Computed values

| Crystal | Symmetry | System | expt. | Functional | Remark | Result |
|---|---|---|---|---|---|---|
| U₂Ir₂Sn | No. 127 | point defect In(Sn), 25% In | - | hybrid DFT (HSE06) | doubtful | net spin moment of the cell 16.97 μB |
| HfTiCu | No. 123 | - | - | DFT (PBEsol) | - | formation energy -0.12 eV per atom |
| Sc₃Zn₇Ga₂ | No. 12 | - | - | DFT (PBEsol) | - | density of states within about 0.4 eV of the Fermi level 0.619 states/eV per atom; shear modulus (Hill average) 50.06 GPa; Young's modulus (Hill average) 127.0 GPa; Poisson's ratio (Hill average) 0.269; longitudinal speed of sound in a polycrystal 5.015 km/s; transverse speed of sound in a polycrystal 2.821 km/s |
| La₃In₂Ge | - | (10-10) film, about 9 Å thick (on the ordered crystal's own axes) | - | DFT (PBEsol) | - | work function 3.13 eV |
| Sr₂CdO₃ | No. 71 | neutral point defect Cd(Sr), 30-atom cell, from the pure elements | - | hybrid DFT (HSE06) | - | formation energy 3.49 eV |
| Ga₄NP₂As(11-20) surface | No. 156 | 3.7 Å film | - | DFT (PBEsol) | - | ionization potential 5.65 eV |
| Sn₂Si₃C₂Ge₃ | No. 5 | point defect Al(Sn), 1 in 6 | - | hybrid DFT (HSE06) | doubtful: the k-mesh, or the interpolation on it, may be too coarse | computed widest gap near the Fermi level 0.474 eV |
| monocalcium aluminate (CaAl₂O₄) | No. 11 | point defect C(O) (site 2 of 4), 1 in 32 | - | DFT (LDA) | - | net spin moment of the cell 2 μB; largest spin moment on one atom 0.710 μB |
| TaW₃S₂Se₆ | No. 6 | point defect Sb(Se) (site 5 of 6), 1 in 12 | - | GFN1-xTB (tight binding) | - | density of states within about 0.4 eV of the Fermi level 0.475 states/eV per atom |
| ordered Ta₀.₈₇₅Nb₀.₁₂₅ | No. 139 | - | - | DFT (PBEsol) | - | elastic constant C33 282.7 GPa; elastic constant C44 65.47 GPa; Poisson's ratio (Hill average) 0.360 |
| MgNi2Sb | Fm-3m | - | volume 13.84 Å³/atom (diffraction) | DFT (r2SCAN) | - | volume 14.3 Å³ per atom |
| FeCoNi₂ | No. 164 | - | - | SevenNet-0 (machine-learned potential) | - | shear modulus (Hill average) 74.74 GPa; Young's modulus (Hill average) 198.1 GPa; elastic constant C11 238.2 GPa; elastic constant C12 128.6 GPa; elastic constant C13 143.0 GPa; elastic constant C33 488.5 GPa |